Computed values

Task: estimate the PBEsol+DMFT result for Co incorporated on the Ta sublattice in β-TaNO [P21/c, #14] (1 in 8).
Answer: highest long-lived on-site d-electron moment in the paramagnetic (PM) phase 0.061 μB and maximum instantaneous local moment of a d shell 1.436 μB

Q: What does HSE06+D3 give for Sb2SSe2 [R-3m, #166]?
A: The calculated lowest direct bandgap is 0.376 eV.
Experiment gives Sb2SSe2 (alloy, Pnma) a band gap of 1.25 eV (nanostructure, optical absorption).

Task: estimate the SevenNet-0 (machine-learned potential) result for MnFe5GeGa [Amm2, #38] (remark: doubtful).
Answer: excess enthalpy over a mechanical mixture of Amm2 Mn6GeGa and Amm2 Fe6GeGa 9.974 meV/atom

Task: estimate the SOGGA result for As substituting for Se in RbAg3Se2 [P-3m1] (1 in 12) (remark: doubtful: the moment doesn't fit the electron count, so bands are partly filled on this k-mesh).
Answer: calculated largest spacing between adjacent energy levels near the Fermi level 1.402 eV and calculated HOMO-LUMO energy gap ΔEHL 0.000 eV

Q: What does r2SCAN meta-GGA give for the (11-20) surface of Mg2HgZnTe4 [P3m1] (11.2 Å film)?
A: The electron affinity (EA) is 3.79 eV.

Task: estimate the r²SCAN+SOC result for Na substituting for Hf in rock-salt HfC [Fm-3m] (1 in 16).
Answer: density of states N(E) averaged over approximately EF ± 0.4 eV 0.238 states/eV per atom

Task: estimate the r²SCAN+SOC result for the (001) surface of Hf2Zr2C3 [P-1] (11.2 Å film).
Answer: density of states N(E) averaged over approximately EF ± 0.2 eV 0.618 states/eV per atom

Task: estimate the r²SCAN+SOC result for a neutral In-on-Mg antisite (next to 1 Ga, 7 In and 4 Mg) in Mg4In3Ga2 [C2/m] (36-atom cell).
Answer: density of states N(E) averaged over approximately EF ± 0.4 eV 0.356 states/eV per atom

Task: estimate the OFR2 result for the (110) face of RhPd5 [P4/mmm, #123] (7.7 Å film) (remark: doubtful: it includes the strain energy of another functional's geometry).
Answer: surface energy per unit area 1.96 J m-2

Q: What does HISS give for the (101) face of BaFe2Si2 [I4/mmm, #139] (7.6 Å film)?
A: The magnetization M is 1.00 μ_B/atom.

Task: estimate the HISS+SOC result for the (100) surface of Sc2In3GaN6 [C2/m] (14.4 Å film).
Answer: calculated E_gap 0.44 eV

Task: estimate the GGA-PBEsol result for a neutral Ge vacancy (4-fold site) in Ge2TeS2 [Cc, #9] (30-atom cell, from the pure elements).
Answer: formation enthalpy 1.03 eV